[rev-vdW-DF2] Ta4W5 [I4/mmm, #139]: density of states within about 0.2 eV of the Fermi level = 0.592 states/eV per atom
[r2SCAN] CoRhAl [F-43m], on the lattice of CoCuAl: density of states within about 0.2 eV of the Fermi level = 0.731 states/eV per atom, mean Fermi velocity = 3.540 10⁵ m/s, spin polarisation near the Fermi level = -57.59 %, largest spin moment on one atom = 1.932 μB
[HSE06+D3] C12H12N2Te2 [P-1, #2]: volume = 11.7 Å³ per atom [measured: volume = 11.63 Å³/atom (93 K, diffraction)]
[optPBE-vdW] Ca2CrO4 [I4/mmm, #139], sheared by +3% between the [110] and [001] axes: net magnetic moment = 0.28 μB per atom
[LDA] HfTi4MoSi4 [P4/m, #83], [110] axis strained uniaxially by +2.4%: density of states within about 0.2 eV of the Fermi level = 0.479 states/eV per atom
[PBEsol] ScCoC [P42/mmc], spins alternating (110) planes: volume = 12.6 Å³ per atom
[HSE06+D3] He [Fm-3m], at 4.5 GPa: computed band gap = 20.88 eV
[PET-OMat-S (machine-learned potential)] NaZn4As3 [R-3m, #166], [11-20] axis strained uniaxially by +1.6%: volume = 21.3 Å³ per atom [measured: unstrained NaZn4As3 (R-3m): volume = 20.61 Å³/atom (200 K, diffraction)]
[r2SCAN] NbFe6Ge4Si2 [P6/mmm] (remark: doubtful: this method may have relaxed the cell to another structure than the given one): volume = 13.3 Å³ per atom
[HSE12] MnPd8 [I4/mmm], -1.5% biaxial strain in the (110) plane: density of states within about 0.2 eV of the Fermi level = 0.373 states/eV per atom, spin polarisation near the Fermi level = -57.94 %, largest spin moment on one atom = 4.461 μB
[r2SCAN] PbMgSSe [P2/m, #10], constrained to the PbCdSSe lattice: computed band gap = 0.00 eV
[rVV10] C6H3I3 [P212121], at 3 GPa: computed smallest direct gap = 2.415 eV
[PBEsol] Ga2TiO5 [Cmcm, #63]: median energy of the optical transitions = 6.907 eV, hole mass (harmonic mean over directions) = 1.300 m_e
[PBEsol] RbCrTeO6 [P312] (remark: doubtful): mean electron effective mass = 4.52 electron masses
[HSE06+D3] C6H11NSe5 [P1, #1], external pressure of 2 GPa: computed band gap = 2.26 eV
[PBEsol] Hf4FeIr3 [I4/mmm, #139]: lowest optical phonon at the zone centre (negative if imaginary) = 80.98 cm⁻¹
[SevenNet-0+D3(BJ) (machine-learned potential)] ordered In0.4Ga0.6P [Cm, #8], [010] axis strained uniaxially by +2.4%: energy relative to the unstrained cell = 2.954 meV/atom, uniaxial stress, positive in tension = 1.798 GPa
[LDA] Co7Ni2 [P-31m] (remark: doubtful: it includes the strain energy of another functional's geometry): formation energy = 0.04 eV per atom
[PBEsol] V2Ir3Zn [P4/mmm]: formation energy = -0.44 eV per atom
[r2SCAN+rVV10] VMo2TaO8 [P3m1]: computed band gap = 0.00 eV
[PET-OMat-S+D3(BJ) (machine-learned potential)] Sc2CI2 [P-3m1]: volume = 22.6 Å³ per atom
[SCAN] normal spinel magnesium aluminate, -0.5% biaxial strain parallel to (110) (remark: doubtful): hole mass (harmonic mean over directions) = 2.337 m_e
[r2SCAN] Ga2Al2N3P [Cm, #8], [001] axis strained uniaxially by +1%: computed band gap = 0.00 eV
[OFR2] L12 ErPt3: net magnetic moment = 0.76 μB per atom
[PBEsol] Na2MgSiS4 [I-42m, #121]: mean electron effective mass = 0.26 electron masses
[HSE06] TaTi2 [Fd-3m, #227]: volume = 17.5 Å³ per atom
[rev-vdW-DF2] InGaAl4Se6 [Cm, #8], sheared by +1.12% between the [010] and [001] axes: mean electron effective mass = 0.26 electron masses
[MS2] SbB3N4 [Amm2] (remark: doubtful: it includes the strain energy of another functional's geometry): formation energy = -0.29 eV per atom
[r2SCAN] Mg2SiS4 [P-3m1, #164], uniaxial ε_[11-20] = +2%, ε_⊥ = 0: hole mass (harmonic mean over directions) = 1.939 m_e, energy relative to the unstrained cell = 1.885 meV/atom, uniaxial stress, positive in tension = 1.560 GPa
[r2SCAN+rVV10] BaCaMnO4 [I4mm] (remark: doubtful): hole mass (harmonic mean over directions) = 1.373 m_e
[PBEsol] Pd5Au2Cu [I4/mmm], +1.5% uniaxial strain along [100]: density of states within about 0.2 eV of the Fermi level = 1.082 states/eV per atom, energy relative to the unstrained cell = 1.508 meV/atom, uniaxial stress, positive in tension = 2.117 GPa
[PBEsol] DyIrAl2 [Cmcm] (remark: not the ground state): density of states within about 0.2 eV of the Fermi level = 2.161 states/eV per atom, spin polarisation near the Fermi level = -74.25 %, largest spin moment on one atom = 4.719 μB